First-principles data

compound & space group & case & functional & remark & result & experiment \\
\hline
Al₂GaCuRh₂Hf₃ & Amm2 & - & DFT-r2SCAN & - & lattice parameter a 3.311 Å; lattice parameter b 12.43 Å; lattice parameter c 7.208 Å; D_calc 10.40 g cm⁻³; average nearest-neighbor distance 2.621 Å; minimum distance between any two atoms 2.491 Å & - \\
ZnCd₃S₄ & Amm2 & Oᵢ⁰ center, pure-element reservoirs, 32-atom supercell & DFT (LDA) & doubtful: it includes the strain energy of another functional's geometry & E_form -0.68 eV & - \\
SnTe2 & I4/mmm & Sb substituting for Sn, 1 in 10 & DFT (LDA) & - & density of states within about 0.4 eV of the Fermi energy 0.544 states/eV per atom & - \\
RhMnBaP₂ & I4̄m2 & Re_Mn center, 1-in-5 replacement & MACE-MPA-0 (machine-learned potential) & - & substitution energy E_sub 0.43 eV & - \\
InAl4As2Sb3 & Cm & (010) surface, 8.5 Å film & DFT-r2SCAN & - & IP 5.22 eV & - \\
OsRuSrO₆ & P312 & - & DFT-PBEsol & doubtful & lattice parameter a 5.261 Å; lattice parameter c 5.118 Å; D_calc 6.428 g cm⁻³; average nearest-neighbor distance 1.989 Å; minimum distance between any two atoms 1.918 Å & - \\
RuPuB₄ & Cmmm & - & DFT-PBEsol & not the ground state & net magnetic moment μ 0.75 Bohr magnetons per atom & - \\
Pd₈Cr & I4/mmm & (100)-oriented surface, 8.2 Å thick film & DFT-r2SCAN & not the ground state & work function 4.68 eV & - \\
SnAg₃ & P6₃/mmc & - & DFT (LDA) & - & density of states within about 0.4 eV of the Fermi energy 0.261 states/eV per atom & - \\
AlAu₂Ti₅ & I4/mmm & (100)-oriented surface, 8.0 Å thick film & DFT-r2SCAN & - & γ_surf 1.84 J/m^2 & - \\
Sn₂CaSe₃ & C2/m & - & DFT-r2SCAN & - & minimum distance between any two atoms 2.977 Å & - \\
InRuZrSc & P4mm & Hf_Sc center, 1-in-8 replacement & optB88-vdW & doubtful & total magnetization of the cell 0.001 μB; largest local magnetic moment (spin contribution) 0.000 μB & - \\
alpha-SnSe & Pnma & isolated sheet, 1L & DFT-HSE06 & - & calculated electronic band gap 1.61 eV & SnSe (alpha phase, Pnma): band gap 1.4 eV (few layers, film, 6 layers, 4.2 K, scanning tunneling spectroscopy) \\
CuCo₇ & Imm2 & (100)-oriented surface, 6.1 Å thick film & DFT (LDA) & - & net magnetic moment μ 1.49 Bohr magnetons per atom & - \\
Co₃Rh₃W₂ & P6̄m2 & V_Co⁰ center, calculated in a cell of 24 atoms & DFT-PBEsol & - & density of states within about 0.4 eV of the Fermi energy 0.786 states/eV per atom; spin polarisation of the electronic states near the Fermi level -6.35 %; total magnetization of the cell 3.345 μB; largest local magnetic moment (spin contribution) 0.536 μB & - \\
A15 IrNb₃ & - & Ge_Nb center, 1-in-24 replacement & DFT-HSE06 & doubtful: it includes the strain energy of another functional's geometry & substitution energy E_sub 0.42 eV & - \\
WZrMn₂O₈ & Cmmm & (100)-oriented surface, 9.7 Å thick film & optB88-vdW & not the ground state; doubtful: it includes the strain energy of another functional's geometry & γ_surf 1.42 J/m^2 & - \\
VNi & P4/nmm & (110) surface, 10.4 Å film & PET-OMat-S (machine-learned potential) & - & γ_surf 2.50 J/m^2 & - \\
AlPdTi & P6₃/mmc & (101̄0)-oriented surface, 15.4 Å thick film & MS-B86bl & doubtful: it includes the strain energy of another functional's geometry & γ_surf 2.04 J/m^2 & - \\
Pd₃Te₂ & Cmcm & (100)-oriented surface, 3.9 Å thick film & DFT-PBEsol & - & work function 4.54 eV & - \\
SnNi₂Sb & Pbcm & - & DFT-PBEsol & - & θ_D from elastic constants 339.4 K & - \\
Mg2Sn2GeO8 & C2/m & Ga substituting for Sn, 1 in 4 & DFT-PBEsol & - & substitution energy E_sub 1.18 eV & - \\
BaGa2Al4 & - & (110) film, about 9 Å thick (on the ordered crystal's own axes) & DFT-r2SCAN & - & work function 3.92 eV & - \\
CuPt₂ & P6₃/mmc & (0001)-oriented surface, 6.6 Å thick film & r2SCAN+D3(BJ)-ATM & doubtful & density of states within about 0.2 eV of the Fermi energy 1.141 states/eV per atom & - \\